| Formula | Symmetry | Case | Method | Remark | Result | experiment |
|---|---|---|---|---|---|---|
| NbBe3(01-12) slab | R-3m, No. 166 | - | DFT (r2SCAN) | - | work function φ 4.12 eV | - |
| Ca3GaO | Pm-3m | - | r²SCAN+rVV10 | - | K0 58 GPa | - |
| Ti3Ga4(11-3) slab | P2/m, No. 10 | - | DFT (r2SCAN) | on (11−3), next to Ti | Ea(CH4(g) dissociative adsorption, r2SCAN) 0.627 eV; kinetic barrier to dissociation of surface-bound CH4 with the r2SCAN meta-GGA 0.73 eV; ETS(CH4 dissociation, r²SCAN) 0.63 eV | - |
| Sc8C5 | C2/m, No. 12 | - | r²SCAN+rVV10 | - | calculated density 3.32 g/cm³; energy relative to competing phases 68 meV per atom; cohesive energy (E_coh) 6.12 eV/atom; DOS at EF 0.35 per eV per atom | - |
| RbMn4O8(10-1) slab | C2/m, No. 12 | - | the study of adsorption in BEEF-vdW (on RPBE's structures) | - | BEEF-vdW ensemble uncertainty in the H adsorption energy 0.18 eV; BEEF-vdW ensemble uncertainty in the O adsorption energy 0.41 eV; BEEF-vdW ensemble uncertainty in the adsorption energy difference between H and O 0.57 eV | - |
| diamond-cubic Ge | Fd-3m | Fe on Ge's site | r²SCAN, against HSE06's band edges | - | acceptor ionization energy 0.23 eV; ionization energy of the deepest defect level, measured from the nearer band edge 0.23 eV | - |
| HfNiRh2(212) slab | P4/mmm, No. 123 | - | DFT (r2SCAN) | - | surface energy σ 2.45 J m-2 | - |
| Gd2ZrO5 | C2/c, No. 15 | - | an estimate of Ce³⁺'s light (r²SCAN+U ΔSCF and a learned potential's force constants, scaled to measurement) | in a strongly distorted host | predicted energy of the 5d–4f luminescence of Ce³⁺ 2.42 eV | - |
| Cd(C4H4N2)(SCN)2 | P21/m, No. 11 | - | DFT (r2SCAN) | - | r2SCAN-calculated ε_inf 3.13 | - |
| La3PBr3(100) slab | I4132, No. 214 | - | DFT (r2SCAN) | - | work function φ 2.40 eV | - |
| MgSi(BO3)2 | R-3, No. 148 | neutral missing O atom | DFT (r2SCAN) | - | ΔM_tot per vacancy 0.00 μ_B | - |
| Ca2Ga2O2Se3 | Pnma, No. 62 | - | DFT (r2SCAN) | - | calculated density 3.76 g/cm³; energy relative to competing phases 234 meV per atom; cohesive energy (E_coh) 4.26 eV/atom | - |
| orthorhombic calcium titanate | - | - | hybrid DFT (HSE06) | - | computed Eg^dir 3.93 eV | smallest direct gap = 3.5 eV (orthorhombic perovskite, Gamma-Gamma, approximate) |
| Mo3FeB3 | Cmcm, No. 63 | - | DFT (r2SCAN) | - | computed band-gap energy 0.00 eV | - |
| InAsO3 | R3m, No. 160 | - | DFT (r2SCAN) | - | smallest principal value of the conduction-band effective mass tensor 0.45 m_e; largest principal value of the conduction-band effective mass tensor 0.62 m_e; energy separation to the next conduction band at the CBM 2.27 eV; minimum energy separation to the next conduction band for states near the CBM 2.16 eV; energy of the lowest opposite-spin conduction state above the conduction band minimum 0.00 eV; smallest principal effective mass of holes 2.25 m_e | - |
| Rb2Ca2Si2O7(10-10) slab | P-31m, No. 162 | - | r²SCAN+rVV10 | - | semilocal ionisation potential IP = E_vac − EV 3.86 eV; electron affinity (semilocal DFT) -1.97 eV | - |
| Ho2NiIn | Cmcm | (010) surface, no spin | DFT (r2SCAN) | - | surface energy σ 1.17 J m-2 | - |
| ScGaO3 | P63cm | - | derived from HSE06, and from the study of doping limits (r²SCAN, against HSE06's band edges) | - | width of the Fermi-level window between the doping limits 3.47 eV | - |
| HgCd2Se3 | Cc, No. 9 | N on the Se site | r²SCAN+rVV10, against HSE06's band edges | - | donor ionization energy ΔED from the conduction band edge 0.82 eV | - |
| Sr3FeTiO7 | I4mm | - | r²SCAN+U | - | rigidity modulus 85 GPa; elastic modulus 214 GPa | - |
| ordered Mg0.5Zn0.5O | P3m1, No. 156 | Li on the Mg site | the study of a defect (r²SCAN, against HSE06's band edges, with one trapped carrier's self-interaction removed) | - | defect formation energy E_f (EF at midgap, most favorable chemical potentials) 0.63 eV | - |
| YNiSb | F-43m | (110) surface, no spin | r²SCAN+rVV10 | - | surface energy σ 1.56 J m-2 | - |
| Sc2Zr3Ge4 | P41212, No. 92 | - | DFT (r2SCAN) | - | K0 113 GPa | - |
| Cs2CoO3 | Cmce, No. 64 | - | DFT (r2SCAN) | - | calculated density 4.77 g/cm³; energy relative to competing phases -28 meV per atom; cohesive energy (E_coh) 3.91 eV/atom | - |
| Fe3Pd13 | P4/mmm, No. 123 | - | DFT (r2SCAN) | - | largest local moment 3.57 μ_B; saturation magnetic polarisation Js 0.73 T; absolute spin polarisation at the Fermi level 52 %; energy gain of the FM state over the most stable alternative spin configuration 9 meV per magnetic atom | - |
| CrGe2 | P6222 | (10-11) surface, no spin | DFT (PBEsol) | - | surface energy σ 1.32 J m-2 | - |
| BiScSe3 | Pnma, No. 62 | - | r²SCAN+rVV10 | - | calculated density 6.14 g/cm³; energy relative to competing phases 17 meV per atom; cohesive energy (E_coh) 4.15 eV/atom | - |
| Mg7CdGe8As12P4 | P1 | - | r²SCANh | - | cell volume per atom 23.9 Å³ per atom | - |
| zircon-type holmium orthovanadate | - | - | DD-r²SCANH | 4f levels left out | excess of the smallest direct bandgap over the fundamental bandgap at the DD-r2SCANH level 0.00 eV | - |
| Sr8Ga8O19(11-1) slab | Cm, No. 8 | - | DFT (r2SCAN) | - | surface energy σ 1.13 J m-2 | - |
| Rb2ZrTe3(110) slab | P21/c, No. 14 | - | r²SCAN+rVV10 | perhaps lowered by a distortion | surface energy σ 0.29 J m-2 | - |
| Mg4PdGa(211) slab | F-43m, No. 216 | - | DFT (r2SCAN) | - | surface energy σ 0.98 J m-2 | - |